Simulation summary

[PBEsol] ordered Hf0.25Zr0.75N (P-6m2): formation enthalpy = -1.93 eV atom⁻¹
[LDA] TiMo (100) surface (Cmmm), 9.5 Å thick film: mean density of states in a window of roughly ±0.2 eV centred on EF = 1.346 states/eV per atom
[PBEsol+D3(BJ)] InS (C2/m), 2D slab, layer number N = 1: calculated Eg = 1.99 eV [lab value: bulk InS (orthorhombic, Pnnm): band gap 2.11 eV (single crystal, 10 K, optical absorption)]
[PBEsol] Sn3GeS5Se3, sheet (remark: doubtful): valence band maximum below the vacuum level = 6.00 eV